alpha-CdSO4 (Pmn21), +1% biaxial strain in the (100) plane | PBE | V/N 13.2 A^3/atom; vs lab value: unstrained CdSO4 (Pmn21): volume 12.12 Å³/atom (diffraction)
hexagonal CoTe (cobalt telluride) (P6_3/mmc, No. 194) | PBE | V/N 17.4 A^3/atom
rhombohedral V2CO (R-3m, No. 166) | PET-OMat-S (machine-learned potential) | V/N 10.0 A^3/atom
Fe3Co3PtNi5 (Pm), -1.2% uniaxial strain along [001] | EAM (force field) | V/N 11.3 A^3/atom
orthorhombic Ti2V2Si3Hf (Pmmm, No. 47) | PBE | V/N 15.0 A^3/atom
fluorite-type AuGa2 | PET-MAD-S 1.6 (machine-learned potential) | V/N 18.8 A^3/atom; vs lab value: volume 18.57 Å³/atom (diffraction)
tetragonal LaYAl2O6 (lanthanum yttrium aluminum oxide) (I-42m, No. 121), uniaxial [100] strain of -0.8% | PET-OMat-S (machine-learned potential) | V/N 10.7 A^3/atom
Li2CdSiS4 (I-4) | PET-OMat-S (machine-learned potential) | V/N 21.3 A^3/atom
3C-GeC, uniaxial [111] strain of +3.6% | PET-OMAD-S (machine-learned potential) | V/N 12.2 A^3/atom
trigonal ordered Si0.5Sn0.5 (P-3m1, No. 164) | PBE | V/N 27.6 A^3/atom
NbRu2 (Fd-3m) | PBE | V/N 15.7 A^3/atom
monoclinic In2Ge2O7, under an applied pressure of 7.5 GPa | PBE | V/N 12.8 A^3/atom; vs lab value: In2Ge2O7 (C2/m) at ambient pressure: volume 12.54 Å³/atom (diffraction)
monoclinic ordered Ge0.875Sn0.125 (Cm, No. 8) | PET-MAD-S 1.6 (machine-learned potential) | V/N 24.6 A^3/atom
eta2-AlCu (C2/m), +3% biaxial strain in the (001) plane | PET-OMAD-S (machine-learned potential) | V/N 14.2 A^3/atom; vs lab value: unstrained AlCu (C2/m): volume 14.03 Å³/atom (diffraction)
orthorhombic perovskite BaTiO3 | PET-OMAD-S+D3(BJ) (machine-learned potential) | V/N 12.4 A^3/atom; vs lab value: volume 12.85 Å³/atom (diffraction)
rhombohedral ordered CoGe0.25Si0.75 (R3, No. 146), under an applied pressure of 3 GPa | PET-OMAD-S (machine-learned potential) | V/N 10.7 A^3/atom
tetragonal WSe3 (tungsten selenide) (P4/mbm, No. 127) | PBEsol | V/N 35.3 A^3/atom
RuSi2 (I4/mmm) | SevenNet-0 (machine-learned potential) (remark: doubtful: it relaxed to a cell whose proportions differ from the given one's by over 8%) | V/N 12.9 A^3/atom
TaNb5As2P4 (Imm2), +1% uniaxial strain along [001] | PBEsol | V/N 16.1 A^3/atom
α-Si3N4 (P31c) | GFN1-xTB (tight binding) | V/N 11.4 A^3/atom; vs lab value: volume 10.49 Å³/atom (diffraction)
CrSi2 (Fm-3m) | PET-OMat-S (machine-learned potential) | V/N 14.9 A^3/atom; vs lab value: CrSi2 (P6422): volume 12.02 Å³/atom (diffraction)
trigonal ordered AlP0.5As0.5 (P3m1, No. 156) | r2SCAN | V/N 21.7 A^3/atom
cubic CuIn5O8 (copper indium oxide) (F-43m, No. 216), uniaxial [001] strain of +1% | r2SCAN | V/N 13.4 A^3/atom
cubic Ru3O4 (ruthenium oxide) (Fd-3m, No. 227) | r2SCAN (remark: doubtful) | V/N 11.5 A^3/atom